First-principles data

Q: What does MACE-MPA-0 (machine-learned potential) give for the (110) facet of cubic CoGaMo in F-43m, No. 216 (9.8 Å film)?
A: The surface energy γ is 2.00 J/m2.

Task: estimate the DFT (r2SCAN) result for Ba4GaGe7 in P-6m2.
Answer: density 5.560 g/cc and mean NN distance 2.873 Å

Task: estimate the hybrid DFT (HSE06) result for a neutral S vacancy in Sr4SSe3 in P2/c (32-atom cell, from the pure elements) (remark: doubtful: it includes the strain energy of another functional's geometry).
Answer: defect formation energy 5.03 eV

Task: estimate the SevenNet-0 (machine-learned potential) result for monoclinic AsS₅Zr₄ in C2/m, No. 12.
Answer: formation energy per atom -1.46 eV atom⁻¹

Task: estimate the DFT (r2SCAN) result for the (010) surface of Cr3C in Pnma (9.9 Å film).
Answer: average DOS within approximately ±0.2 eV of the Fermi level 0.955 states/eV per atom

Q: What does DFT (r2SCAN) give for orthorhombic GaHf₂Sb₂Zr₄ in Amm2, No. 38?
A: The average DOS within approximately ±0.4 eV of the Fermi level is 0.388 states/eV per atom, the Hill shear modulus is 65.61 GPa, the VRH Young's modulus is 166.7 GPa, the energy of mixing ΔE_mix (reference states: Hf₆GaSb₂ and Zr₆GaSb₂, both in space group P-62m) is -30.20 meV per atom, the Hill-averaged Poisson ratio is 0.271 and the longitudinal wave velocity of the polycrystalline aggregate is 4.869 km/s.

Q: What does hybrid DFT (HSE06) give for a cadmium-on-indium substitution (Cd_In) (site 5 of 7) in monoclinic In₇P₆Sb in Cm, No. 8 (1 in 21)?
A: The computed HOMO-LUMO energy gap ΔEHL is 0.000 eV.

Task: estimate the DFT (PBEsol) result for the (11-20) facet of rhombohedral Ag₂Cl₆Zr in R-3, No. 148 (9.9 Å film).
Answer: mean NN distance 2.383 Å, vertical distance between the film's topmost and bottommost nuclei 10.89 Å and shortest interatomic distance 2.319 Å

Task: estimate the hybrid DFT (HSE06) result for the (11-20) surface of LaPdAuAg in R3m (9.2 Å film).
Answer: average DOS within approximately ±0.2 eV of the Fermi level 0.426 states/eV per atom

Q: What does DFT (r2SCAN) give for orthorhombic GePt₂Si in Pmc2₁, No. 26?
A: The average DOS within approximately ±0.4 eV of the Fermi level is 0.244 states/eV per atom.

In experiments on CaO3Sn (Pnma), the ionisation energy is 8.207 eV (film, 17 nm, in situ UPS).
Q: What does hybrid DFT (HSE06) give for the (11-20) facet of ilmenite-type CaO₃Sn (11.0 Å film)?
A: The IP is 7.28 eV.

Experimentally, AlAu2 (γ) has a formation enthalpy of -104.7 kJ/mol.
Task: estimate the SevenNet-l3i5 (machine-learned potential) result for MoSi2-type AlAu₂.
Answer: formation energy per atom -0.32 eV atom⁻¹

Q: What does r2SCAN+SOC give for orthorhombic Mg₃Pt₂Zr in Pmc2₁, No. 26?
A: The computed band gap is 0.00 eV.

Task: estimate the DFT (r2SCAN) result for trigonal Cu₂Ga₂MgSr in P-3m1, No. 164.
Answer: average DOS within approximately ±0.2 eV of the Fermi level 0.345 states/eV per atom

Task: estimate the hybrid DFT (HSE06) result for neutral antisite hafnium on the molybdenum sublattice (Hf_Mo) in monoclinic HfMoSi₆Ti in P2, No. 3 (36-atom cell, from the pure elements) (remark: doubtful: it includes the strain energy of another functional's geometry).
Answer: defect formation energy 0.18 eV

Task: estimate the DFT (PBEsol) result for the (001) surface of Ti8ZnSb2 in C2/m (6.4 Å film).
Answer: WF 3.72 eV

Q: What does DFT (PBEsol) give for monoclinic Ni₃Pt₄W₂ in C2/m, No. 12?
A: The Debye temperature from elastic constants is 366.5 K.

Task: estimate the PET-OMat-S (machine-learned potential) result for the (001) facet of orthorhombic SnZr₃ in Cmcm, No. 63 (10.3 Å film).
Answer: surface energy γ 1.30 J/m2

Task: estimate the HSE12s result for hexagonal FeSbV in P6₃/mmc, No. 194.
Answer: computed band gap 0.00 eV

Task: estimate the DFT (r2SCAN) result for the (100) facet of orthorhombic Ni₂Sc₂Si in Immm, No. 71 (3.9 Å film).
Answer: average DOS within approximately ±0.2 eV of the Fermi level 0.870 states/eV per atom

Q: What does DFT (r2SCAN) give for the (001) facet of monoclinic FeGe₂NaO₆ in C2/c, No. 15 (10.5 Å film) (remark: not the ground state)?
A: The electron affinity (EA) is 6.30 eV.

Task: estimate the DFT (PBEsol) result for an indium-on-vanadium substitution (In_V) in cubic PS₈V₄ in F-43m, No. 216 (1 in 8) (remark: doubtful).
Answer: net spin magnetisation per cell 0.754 μB

Q: What does PBEsol+DMFT give for a sodium-on-calcium substitution (Na_Ca) in tetragonal BaCaMn₂O₅ in P4/mmm, No. 123 (1 in 4) (remark: not the ground state)?
A: The largest persistent d-electron local moment in the paramagnet is 3.719 μB and the instantaneous d-shell moment (maximum over sites) is 3.837 μB.

Q: What does DFT (PBEsol) give for trigonal AlAsBaO₈P in P3m1, No. 156?
A: The bulk modulus B is 76 GPa.